DFT results

Task: estimate the MACE-MPA-0 (machine-learned potential) result for Ta2TiSi3C6 (P3m1) (+1.2% shear strain between [0001] and [11-20]) (remark: without LO-TO splitting).
Answer: highest phonon wavenumber at q = 0 (without LO–TO splitting) 691 cm-1

Task: estimate the r2SCAN result for monoclinic Al₃PAsSb (Cm, no. 8) (at 1 GPa).
Answer: calculated lowest direct band-gap energy E_dir 1.125 eV

Task: estimate the HSE06 result for tetragonal sodium tungsten oxide Na₂WO₄ (I-42m, no. 121).
Answer: V/N 19.2 Å3/atom
Measurements on Na2WO4 (Fd-3m) find a volume of 13.59 Å³/atom (298 K, diffraction).

Task: estimate the HSE06+D3(BJ) result for YZnAsS (R-3m).
Answer: enthalpy of formation -1.40 eV/atom

Q: What does r2SCAN give for hexagonal calcium iridium arsenide CaIrAs (P-6m2, no. 187)?
A: The a-axis lattice constant is 4.125 Å, the cell parameter along the c axis is 4.314 Å, the crystallographic density Dx is 8.026 g cm⁻³ and the mean nearest-neighbour (NN) spacing is 2.659 Å.

Q: What does LDA give for Sr5CaAg4Hg2 (C2/m) (on the lattice of Sr5CaAg4Zn2)?
A: The near-Fermi-level density of states (DOS, window half-width ≈ 0.4 eV) is 0.671 states/eV per atom.

Q: What does PBEsol give for hexagonal scandium carbide ScC₂ (P6/mmm, no. 191)?
A: The calculated energy band gap is 0.00 eV.

Task: estimate the r²SCAN+D3(BJ) result for orthorhombic Zn₂Mg₂S₃Te (Amm2, no. 38) (under uniaxial strain of -1.2% in the [010] direction).
Answer: strain energy per atom 0.726 meV atom⁻¹ and uniaxial stress (tension positive) -0.846 GPa